Simulation summary

We ran PBEsol+D3(BJ) on CdMg4S4Te (R3m) and found that its incompressibility is 54 GPa.

We ran SevenNet-0 (machine-learned potential) on Mg5CuO6 (C2/m) and found that its incompressibility is 154 GPa.

We ran r2SCAN on Mg2Pb (dimagnesium plumbide) (#225) and found that its incompressibility is 41 GPa. In the lab, it shows a bulk modulus of 38.6 GPa.

We ran LDA on As1 Hg2 Mg1 P1 (#156) and found that its incompressibility is 71 GPa.

We ran EAM (force field) on TiTaMo2 (Imm2) and found that its incompressibility is 191 GPa.

We ran PBE on WSe3 (tungsten triselenide) (#221) and found that its incompressibility is 76 GPa.

When Al2 As2 In1 Sb1 (#156) is calculated with PET-OMAD-S (machine-learned potential), the incompressibility is 54 GPa.

We ran PBE+D3(BJ) on GaAs (gallium monoarsenide) (#225) (in the unit cell of InAs) and found that its incompressibility is 27 GPa. In experiments on unstrained GaAs (F-43m), the bulk modulus is 76.9 GPa.

When Al3 As4 Ga3 P2 (#8) is calculated with GFN1-xTB (tight binding), the incompressibility is 64 GPa.

We ran PBEsol on Ti3Ga (Fm-3m) and found that its incompressibility is 123 GPa.

We ran MACE-MPA-0+D3(BJ) (machine-learned potential) on cubic BaSnO3 (Pm-3m) (started as Pm-3m) and found that its incompressibility is 140 GPa. When it is measured, the bulk modulus is 145.8 GPa (polycrystal, 95% dense, ultrasonic pulse-echo).

We ran MACE-MPA-0 (machine-learned potential) on CuAu-I ordered InGaAs2 and found that its incompressibility is 56 GPa.

When pyrite-type platinum diarsenide is calculated with PBEsol, the incompressibility is 157 GPa. As measured, PtAs2 (Pa-3) has a bulk modulus of 220 GPa (high-pressure equation of state).

When Al1 In1 O3 (#221) is calculated with PBE, the incompressibility is 181 GPa.

When CuBr (copper monobromide) (#216) (in the unit cell of CuCl) is calculated with PBE, the incompressibility is 93 GPa. Experimentally, unstrained CuBr (F-43m) has a bulk modulus of 38.7 GPa.

We ran PET-OMat-S (machine-learned potential) on Bi1 Ga5 Sb4 (#8) and found that its incompressibility is 41 GPa.

We ran PET-OMat-S (machine-learned potential) on AuCu3-type ScPd3 and found that its incompressibility is 141 GPa.

When Hg1 Mg1 Se1 Te1 (#123) is calculated with LDA, the incompressibility is 64 GPa.

We ran SevenNet-0 (machine-learned potential) on C1 Hf5 N4 (#166) and found that its incompressibility is 267 GPa.

When CuBiPCl (Pmn21) is calculated with PBEsol, the incompressibility is 46 GPa.

We ran EAM (force field) on Cu5 Pt3 (#187) and found that its incompressibility is 173 GPa.

When Sr6SnPbO2 (Fm-3m) (on the lattice of Ca6SnPbO2) is calculated with PBE, the incompressibility is 95 GPa.

We ran PBE on LiBeP (P4/nmm) and found that its incompressibility is 63 GPa.

When Fe3 Ni5 (#6) is calculated with MACE-MPA-0 (machine-learned potential), the incompressibility is 180 GPa.